formula  symmetry  case  method  remark  result  expt.
anticotunnite Li2O  -  +2.4% biaxial (001) strain at constant perpendicular cell length  PBEsol  -  wavenumber of the lowest-lying optical phonon at the Brillouin zone centre (negative if imaginary) 151.0 cm-1; average ε_∞ 3.113; directionally averaged long-wavelength refractive index 1.764  unstrained Li2O (Fm-3m): electronic permittivity = 2.68 (infrared reflectivity); unstrained Li2O (antifluorite (C1), Fm-3m): refractive index = 1.644 (at 589 nm)
Ga2B2AsSb3  No. 160  -  r2SCAN  -  wavenumber of the lowest-lying optical phonon at the Brillouin zone centre (negative if imaginary) 47.46 cm-1  -
Ir2SbAsSe2  No. 4  -0.75% strain applied along the [001] axis  r2SCAN  -  wavenumber of the lowest-lying optical phonon at the Brillouin zone centre (negative if imaginary) 109.0 cm-1; average ε_∞ 15.72; directionally averaged long-wavelength refractive index 3.965  -
CsKLa2O4  No. 187  -  PET-OMat-S+D3(BJ) (machine-learned potential)  -  wavenumber of the lowest-lying optical phonon at the Brillouin zone centre (negative if imaginary) 34.49 cm-1; direction-averaged lattice contribution to the thermal conductivity at 300 K 3.830 W/m·K; lattice thermal conductivity perpendicular to the c axis at 300 K 4.939 W/m·K; phonon thermal conductivity along the c-axis at 300 K 1.614 W/m·K; direction-averaged lattice contribution to the thermal conductivity at 300 K with every element isotopically pure 3.838 W/m·K  -
Ba2ZrS2Te2  No. 139  -  SevenNet-l3i5 (machine-learned potential)  -  wavenumber of the lowest-lying optical phonon at the Brillouin zone centre (negative if imaginary) 43.60 cm-1  -
ordered Sc0.625Al0.375N  No. 47  -  PET-OMAD-S (machine-learned potential)  -  wavenumber of the lowest-lying optical phonon at the Brillouin zone centre (negative if imaginary) 140.2 cm-1  -
Ti2CSi MAX phase  -  (0001)-plane biaxial strain: +1.5%  HISS  -  wavenumber of the lowest-lying optical phonon at the Brillouin zone centre (negative if imaginary) 125.3 cm-1  -
Ru2ZrN  No. 65  -  HISS  doubtful: the k-mesh, or the interpolation on it, may be too coarse  wavenumber of the lowest-lying optical phonon at the Brillouin zone centre (negative if imaginary) -72.72 cm-1  -
Ti3ReNi2  P4/mmm  -  PBEsol  -  wavenumber of the lowest-lying optical phonon at the Brillouin zone centre (negative if imaginary) 100.9 cm-1  -
Pd3AgCu2  No. 164  -  EAM (force field)  -  wavenumber of the lowest-lying optical phonon at the Brillouin zone centre (negative if imaginary) 42.91 cm-1  -
Cr3N  No. 182  -4.5% biaxial (0001) strain at constant perpendicular cell length  PBEsol  -  wavenumber of the lowest-lying optical phonon at the Brillouin zone centre (negative if imaginary) 166.2 cm-1  -
YSc2InN4  No. 47  -  PET-OMat-S (machine-learned potential)  -  wavenumber of the lowest-lying optical phonon at the Brillouin zone centre (negative if imaginary) 112.2 cm-1  -
Na2ScAsS4  No. 10  using the Na2ScSbS4 cell parameters  r2SCAN  -  wavenumber of the lowest-lying optical phonon at the Brillouin zone centre (negative if imaginary) -127.4 cm-1; average ε_∞ 7.445; directionally averaged long-wavelength refractive index 2.729  -
Rb2LiBi  Cmcm  -1% biaxial strain in the (001) plane  PBEsol  -  wavenumber of the lowest-lying optical phonon at the Brillouin zone centre (negative if imaginary) 38.90 cm-1  -
Pb3HgS4  No. 123  -  r2SCAN  -  wavenumber of the lowest-lying optical phonon at the Brillouin zone centre (negative if imaginary) -45.98 cm-1  -
La2Zn3NiAl2  No. 156  -  PBEsol  -  wavenumber of the lowest-lying optical phonon at the Brillouin zone centre (negative if imaginary) 75.12 cm-1; 300 K lattice-scattering resistivity in the basal plane 44.21 μΩ-cm; phonon-limited resistivity along the c axis at 300 K 144.6 μΩ-cm; λ_e-ph 0.570; electron mean free path at 300 K 3.426 nm  -